Within DFT (r2SCAN), AlBN2 (No. 26) (biaxial ε∥ = -1.2%, (100) plane) is found to have a volume of 7.9 Å3/atom. Within PET-OMat-S (machine-learned potential), 8H-SiC (at 7.5 GPa) is found to have a volume of 10.1 Å3/atom. When SiC (8-layer polytype, P63mc) at ambient pressure is measured, the volume is 10.34 Å³/atom (diffraction). Within DFT-PBEsol, rock salt GaN is found to have a volume of 9.4 Å3/atom. As measured, GaN (P63mc) has a volume of 11.52 Å³/atom (diffraction). Sn4PbSe5 (No. 87) (at 8 GPa) was studied in DFT-PBEsol, where its volume equals 23.9 Å3/atom. Within PET-OMAD-S (machine-learned potential), Na2InAlSe3S (P1) is found to have a polycrystalline shear wave velocity of 1.520 km s⁻¹ and a Debye temperature ΘD from the average sound velocity of 170.2 K. Within DFT-PBEsol, Sc2Ru3Ir (No. 166) is found to have a lowest q = 0 optical phonon frequency ν_opt (minus sign if imaginary) of 71.27 cm^-1. Within WC, Pd3Zn (No. 221) (remark: without LO-TO splitting) is found to have a top zone-centre optical mode of 228 cm^-1. Within LAK, Ag3AuS2 (No. 166) is found to have a heat of formation of -0.29 eV/atom. ZrTi2S3Se3 (No. 156) was studied in DFT (r2SCAN) (remark: doubtful: it includes the strain energy of another functional's geometry), where its heat of formation equals -1.49 eV/atom. Within PET-OMAD-S (machine-learned potential), alpha-cristobalite SiO2 (P41212) is found to have a Hill-averaged shear modulus GH of 37.50 GPa, an E_VRH of 54.47 GPa, a single-crystal elastic constant C11 of 49.04 GPa, a single-crystal elastic constant C12 of 2.77 GPa, a single-crystal elastic constant C13 of -8.83 GPa and a single-crystal elastic constant C33 of 39.86 GPa. Measurements on SiO2 (P41212) find a shear modulus of 39.1 GPa (single crystal, Brillouin scattering), a Young's modulus of 65 GPa (low cristobalite, 296 K), a C11 of 59.4 GPa (Brillouin scattering), a C12 of 3.8 GPa (single crystal, Brillouin scattering), a C13 of -4.4 GPa (Brillouin scattering) and a C33 of 42.4 GPa (single crystal, Brillouin scattering). Within hybrid DFT (HSE06), MgHg4Se2Te3 (No. 119) is found to have a volume of 32.6 Å3/atom. Zr2W3Al (No. 166) was studied in DFT-PBEsol, where its mean density of states in a window of roughly ±0.2 eV centred on EF equals 0.929 states/eV per atom, its Hill-averaged shear modulus GH equals 76.46 GPa, its E_VRH equals 202.5 GPa, its single-crystal elastic constant C11 equals 321.4 GPa, its single-crystal elastic constant C12 equals 173.3 GPa and its single-crystal elastic constant C13 equals 108.8 GPa. beta-Ga2O3 (biaxial ε∥ = +2.4%, (100) plane) was studied in DFT-PBEsol, where its lowest q = 0 optical phonon frequency ν_opt (minus sign if imaginary) equals 103.6 cm^-1, its mean electronic dielectric constant ε∞ equals 4.263 and its polarization-averaged long-wavelength refractive index equals 2.065. In experiments on unstrained Ga2O3 (β, C2/m), the electronic permittivity is 3.57 and the refractive index is 1.9 (approximate, near infrared). Within r²SCAN-L, ZrGaAl (P4/nmm) is found to have a mean density of states in a window of roughly ±0.2 eV centred on EF of 0.415 states/eV per atom. Within hybrid DFT (HSE06), MgZn3Te4 (No. 115) is found to have a calculated minimum direct energy gap of 2.388 eV. In experiments on MgZn3Te4 (alloy, F-43m), the band gap is 2.4 eV (UV-vis-NIR transmittance). Within hybrid DFT (HSE06), LiBaGaSb2 (No. 119) is found to have a calculated minimum direct energy gap of 0.284 eV. W6PtAl (No. 200) was studied in HSE12s (remark: without LO-TO splitting), where its top zone-centre optical mode equals 345 cm^-1. Ti2AgCu (No. 99) (keeping the Hf2AgCu lattice) was studied in DFT (r2SCAN), where its mean density of states in a window of roughly ±0.2 eV centred on EF equals 0.664 states/eV per atom and its mean Fermi velocity ⟨vF⟩ equals 3.337 10⁵ m/s. MnFe2Co3Si6 (No. 12) was studied in DFT-PBEsol, where its mean nearest-neighbour (NN) distance of manganese for a coordination number of 8 equals 2.377 Å and its mean nearest-neighbour (NN) distance of iron for a coordination number of 8 equals 2.378 Å. Pb2HfTiO6 (Cm) was studied in MACE-MPA-0 (machine-learned potential), where its K0 equals 106 GPa. CdIn4P4S (No. 160) was studied in DFT-PBEsol, where its K0 equals 65 GPa. CdZn3S2Te2 (No. 6) was studied in DFT-PBEsol, where its electron effective mass equals 0.10 m₀. Within r²SCAN-L, Sc2AgSn (No. 225) (keeping the Y2AgSn lattice) is found to have a mean density of states in a window of roughly ±0.2 eV centred on EF of 1.259 states/eV per atom and a mean Fermi velocity ⟨vF⟩ of 1.784 10⁵ m/s. η-Ti3N2 (No. 166) was studied in DFT-PBEsol, where its K0 equals 211 GPa.